Calculated properties

When AlN in R3m (uniaxially strained by +0.8% along [0001]) is calculated with PET-OMat-S (machine-learned potential), the atomic volume is 10.7 Å^3/atom. In the lab, unstrained AlN (P63mc) shows a volume of 10.43 Å³/atom (diffraction). When NiAgCu3 in R3m is calculated with HSE06, the magnetization M is 0.21 Bohr magnetons per atom. We ran PBEsol on Ni3RhAl6 in Amm2 and found that its longitudinal acoustic velocity (polycrystalline average) is 6.404 km s⁻¹, its vt (polycrystal) is 3.196 km s⁻¹ and its Debye temperature from elastic constants is 456.0 K. When LiYNiSi in F-43m (fixed LiYPdSi cell) is calculated with r2SCAN (remark: without LO-TO splitting), the highest optical phonon frequency at Γ is 351 cm⁻¹. We ran PET-MAD-S 1.6 (machine-learned potential) on HgZn2SSe2 in Cm and found that its ΔHf is -0.68 eV per atom. When Ba2InO3F in P4/nmm (biaxially strained by -1% in the (001) plane) is calculated with evGW@r²SCAN, the calculated bandgap is 4.23 eV. Experimentally, unstrained Ba2InO3F (P4/nmm) has a band gap of 4.28 eV (powder, diffuse reflectance). We ran rVV10 on Mg2ZnI6 in C2/m (on the lattice of Mg2CdI6) and found that its lowest optical-branch frequency at the BZ center (negative for an imaginary mode) is 30.28 cm⁻¹. When Gd3Sc3TeO12 in R3 is calculated with PBEsol+SOC, the magnetization M is 1.10 Bohr magnetons per atom.